Computed values

Ag, at 10 GPa
functional: DFT (PBE)
calculated band gap: 0.00 eV
experimental value: Ag (Fm-3m) at ambient pressure: band gap 0 eV (a metal, no gap)

cristobalite-type BAsO4 (space group I-4)
functional: HSE06@PBE
calculated band gap: 6.44 eV

BeSSe4 (space group I-4, #82)
functional: HSE06 hybrid DFT
calculated band gap: 0.00 eV

Hg2SSe (space group P3m1)
functional: HSE03
calculated band gap: 0.00 eV

GeSiC2 (space group P-4m2), +1% uniaxial strain along [001]
functional: GW (G₀W₀@PBE)
calculated band gap: 2.14 eV

GaSrGeH (space group P3m1, #156), constrained to the BaGaGeH lattice
functional: DFT-LDA
remark: doubtful: the gap is so narrow that the bands may be crossed or inverted
calculated band gap: 0.06 eV

YPtSb (space group F-43m), at 2 GPa
functional: GW (G₀W₀@PBE)
calculated band gap: 0.90 eV
experimental value: YPtSb (F-43m) at ambient pressure: band gap 0.16 eV (high-temperature resistivity)

Al2GaP2Sb (space group Cm, #8), constrained to the GaAl2P2As lattice
functional: r2SCAN+D3(BJ)
calculated band gap: 0.82 eV